Mg(OH)2 (C2)
functional: r2SCAN+rVV10
cell volume per atom: 8 Å³/atom
expt.: Mg(OH)2 (P-3m1): volume 8.15 Å³/atom (diffraction)

TlIrTeCl$_2$ (Pnma)
functional: r2SCAN+rVV10
magnetic moment: 0.0 Bohr magnetons per atom